LaRh2Si2N (I4/mmm) | SevenNet-l3i5 (machine-learned potential) | volume: 16.2 A^3/atom
Ti2ZnN (P6_3/mmc) | DFT (PBEsol) | volume: 12.8 A^3/atom
Pd6SeS (C2/m), superlattice, 2/2 stacking | r2SCAN+SOC | volume: 16.3 A^3/atom
HgAsP (Pmma), 1 + 1 superlattice | PET-MAD-S 1.6 (machine-learned potential) (remark: doubtful: it relaxed to a cell whose proportions differ from the given one's by over 8%) | volume: 24.7 A^3/atom
Zr2Mn2GaGeC2 (P3m1), superlattice, 2/2 stacking | DFT (PBEsol) | volume: 13.4 A^3/atom
L12 Pt3Ag | vdW-DF-cx | volume: 15.5 A^3/atom [observed: volume = 14.83 Å³/atom (diffraction)]
Pb3SnO (Pm-3m) | DFT (PBEsol) | volume: 25.0 A^3/atom
TiIrRh (P2/m), 1 + 1 superlattice | r2SCAN meta-GGA | volume: 14.4 A^3/atom
TiNbAl2 (P4/mmm), superlattice, 3/3 stacking | BEEF-vdW | volume: 16.5 A^3/atom
Ta2Nb2FePt (Cmme), superlattice, 1/1 stacking | DFT (PBEsol) | volume: 16.3 A^3/atom
YGe2 (P6/mmm) | r2SCAN meta-GGA | volume: 21.5 A^3/atom
NbVCr4 (F-43m), superlattice, 1/1 stacking | DFT (PBEsol) | volume: 12.8 A^3/atom
PdGa (Pm-3m) | TM | volume: 14.5 A^3/atom [observed: PdGa (P213): volume = 14.68 Å³/atom (295 K, diffraction)]
NbVC2 (Pmmm), superlattice, 3/3 stacking | HISS | volume: 9.8 A^3/atom
Cd4SeTe3 (P3m1) | SevenNet-l3i5+D3(BJ) (machine-learned potential) | volume: 33.3 A^3/atom
Ca2La2Zn2Al (R-3m), superlattice, 2/2 stacking | HSE06 hybrid DFT | volume: 29.5 A^3/atom
Co2AgAl (P4/mmm) | MACE-MPA-0 (machine-learned potential) | volume: 13.2 A^3/atom
LaAsTe (Pnma) | PET-MAD-S 1.6 (machine-learned potential) | volume: 29.5 A^3/atom [observed: volume = 28.05 Å³/atom (153 K, diffraction)]
UCo4Sn (F-43m) | PET-OMat-S (machine-learned potential) | volume: 14.1 A^3/atom
Sc4CuAuZnAl (R-3m), superlattice, 2/2 stacking | HSE06 hybrid DFT | volume: 18.9 A^3/atom
La2Y2PTeSe2 (P2/m), superlattice, 2/2 stacking | MACE-MPA-0 (machine-learned potential) | volume: 27.3 A^3/atom
NiPdSi (P4/nmm) | r2SCAN meta-GGA | volume: 12.6 A^3/atom
Mg3ZnSe2Te2 (Pmm2) | PET-MAD-S 1.6 (machine-learned potential) | volume: 28.7 A^3/atom
Ta5V5Cu2 (Pmmm), superlattice, 1/1 stacking | DFT (PBEsol) | volume: 14.9 A^3/atom